compound & space group & case & expt. & functional & remark & result \\
\hline
rhombohedral Bi$_2$Te$_3$ & R-3m, #166 & freestanding sheet, 2-layer stack & Bi2Te3 (R-3m): electron affinity 5.2 eV & DFT-LDA & - & EA 4.7 eV \\
rhombohedral AgAlTe$_2$ & R-3m, #166 & substitutional Sb on the Te site (SbTe), 1/14 substitution & - & DFT-LDA & - & ΔE$_{sub}$ 0.9 eV \\
orthorhombic SrPbHfTiO$_6$ & Pmmm, #47 & - & - & GGA-PBEsol & doubtful: the cell and its end members may not have kept one structure & alloy formation enthalpy from the P4/mmm parent compounds Sr$_2$HfTiO$_6$ and Pb$_2$HfTiO$_6$ -0.799 meV atom⁻¹ \\
half-Heusler LiGaSi & - & - & volume 18.83 Å³/atom (diffraction) & r²SCAN & - & V/N 17 Å³ per atom \\
monoclinic Sn$_2$SSe & P2$_1$/m, #11 & freestanding sheet, layer count 1 & - & PBE+rVV10L & - & EA 3.5 eV \\
orthorhombic NbMo$_2$ & Fmmm, #69 & (1 0 0) surface plane, thickness t = 4.8 Å & - & r²SCAN & doubtful: it includes the strain energy of another functional's geometry & surface energy σ 3.3 J/m2 \\
monoclinic Na$_3$Li$_3$Cl$_4$Br$_2$ & C2/m, #12 & - & - & GGA-PBEsol & - & average distance d$_{avg}$ from Li to the 6 nearest atoms 2.682 Å; average distance d$_{avg}$ from Na to the 6 nearest atoms 2.798 Å \\
GaAlN2 & C222 & Pb substituting for Al, under -0.5% of biaxial strain in the (110) plane ({100} on the underlying cubic axes), 1 in 8 & - & PBE+D3(BJ) & - & calculated widest DOS gap near the Fermi level E$_F$ 1.550 eV; calculated HOMO-LUMO energy gap ΔE$_{HL}$ 0.000 eV \\
orthorhombic Ge$_5$Si & Imm2, #44 & (0 1 0) surface plane, 6.0 Å thick hydrogen-passivated film & - & GGA-PBE & - & calculated minimum vertical band gap 1.511 eV \\
beta-Si$_3$N$_4$ & - & neutral N monovacancy (VN) (site 2 of 2), 42 atoms/cell & - & DFT-LDA & doubtful: the moment doesn't fit the electron count, so bands are partly filled on this k-mesh & net spin magnetization integrated over the cell 0.555 μB; highest spin magnetic moment among all atomic sites 0.183 μB \\
monoclinic NaBiO$_2$ & C2/c, #15 & (0 0 1) surface plane, thickness t = 4.8 Å & - & revPBE & doubtful: it includes the strain energy of another functional's geometry & surface energy σ 0.2 J/m2 \\
orthorhombic SnSiO$_4$ & C222$_1$, #20 & - & - & GGA-PBEsol & - & V/N 16 Å³ per atom \\
cubic Y$_2$ZnHg & Fm-3m, #225 & - & - & SCAN & - & DOS within ~0.4 eV of E$_F$ 0.670 states/eV per atom \\
tetragonal Sr$_2$TiTaO$_6$ & P4/mmm, #123 & substitutional Hf on the Ti site (HfTi), 1/4 substitution & - & SCAN & - & DOS within ~0.4 eV of E$_F$ 0.204 states/eV per atom \\
1T-HfSe$_2$ & P-3m1, #164 & freestanding sheet, layer count 1 & bulk HfSe2 (1T, P-3m1): smallest direct gap 2.02 eV (reflectivity) & GGA-PBE & - & calculated minimum vertical band gap 1.544 eV \\
tetragonal GeSc$_2$Te$_4$ & I-4m2, #119 & (1 0 0) surface plane, thickness t = 8.7 Å & - & DFT-LDA & - & EA 4.5 eV \\
rhombohedral Al$_2$O$_3$ & R-3, #148 & (11-20) surface plane, thickness t = 4.8 Å & Al2O3 (phase not stated): electron affinity 1 eV & GGA-PBEsol & - & EA 3.5 eV \\
Ta2WCN2 & Amm2 & - & - & DFT-LDA & - & V/N 11 Å³ per atom \\
4H-Ge & - & (0001) surface plane, 6.7 Å thick hydrogen-passivated film & - & r²SCAN & - & E$_{vac}$ − E$_{VBM}$ 4.7 eV \\
orthorhombic Co$_3$Pd & Imm2, #44 & - & - & GGA-PBE & - & net magnetization 1.4 μB/atom \\
monoclinic CoNiGeSi & P2$_1$, #4 & (1 0 0) surface plane, thickness t = 9.0 Å & - & r²SCAN & doubtful: it includes the strain energy of another functional's geometry & surface energy σ 1.3 J/m2 \\
cubic Al$_3$InN$_4$ & Pm-3m, #221 & substitutional C on the N site (CN) (next to 6 Al), doped with 12.5% carbon & - & HSEsol & doubtful & calculated widest DOS gap near the Fermi level E$_F$ 3.133 eV; net spin magnetization integrated over the cell 0.393 μB; highest spin magnetic moment among all atomic sites 0.128 μB \\
orthorhombic Ta$_2$WMoC$_4$ & Amm2, #38 & neutral W-on-Ta antisite (WTa) (site 1 of 2), 24 atoms/cell & - & GGA-PBEsol & - & DOS within ~0.4 eV of E$_F$ 0.480 states/eV per atom \\
cubic K & Im-3m, #229 & (1 1 1) surface plane, thickness t = 12.2 Å & K (Im-3m): work function 2.22 eV (average value) & GGA-PBE & doubtful: the k-mesh, or the interpolation on it, may be too coarse & work function 2.3 eV \\
orthorhombic Cd$_2$SSe & Pmn2$_1$, #31 & (1 0 0) surface plane, thickness t = 8.3 Å & - & GGA-PBE & doubtful: it includes the strain energy of another functional's geometry & surface energy σ 0.3 J/m2 \\
cubic BeFeCoSi & F-43m, #216 & (1 1 0) surface plane, thickness t = 9.4 Å & - & DFT-LDA & doubtful & DOS within ~0.2 eV of E$_F$ 0.798 states/eV per atom \\
trigonal WSSe & P-3m1, #164 & freestanding sheet, 3-layer stack & - & PBE+D3(BJ) & - & cleaving energy 0.6 J/m2 \\
vacancy-ordered double perovskite Cs$_2$SnCl$_6$ & - & - & - & r²SCAN & - & arithmetic mean of the Voigt and Reuss shear moduli 6.49 GPa; Young's modulus E in the Hill approximation 16.45 GPa; elastic stiffness c11 18.21 GPa; elastic stiffness c12 8.50 GPa; elastic stiffness c44 7.89 GPa; Poisson's ratio from the Hill-averaged bulk and shear moduli 0.266 \\
orthorhombic Sc$_2$In$_4$AlGaN$_8$ & Amm2, #38 & - & - & revPBE & doubtful: it includes the strain energy of another functional's geometry & alloy formation enthalpy from the Cmmm parent compounds ScIn$_2$GaN$_4$ and ScIn$_2$AlN$_4$ -1.106 meV atom⁻¹ \\
monoclinic Mg$_4$ZnO$_5$ & C2/m, #12 & (1 0 0) surface plane, thickness t = 17.2 Å & - & GGA-PBEsol & - & surface energy σ 3.1 J/m2 \\
RuGe & Pm-3m & neutral Ru vacancy, 32-atom cell & - & r²SCAN & - & mean radial displacement of the defect's first coordination shell (positive outward) -0.052 Å; maximum atomic displacement in the host lattice 0.052 Å \\
Ba3SrSn4O12 & Pmm2 & - & - & AM05 & - & calculated VBM–CBM gap 1.0 eV \\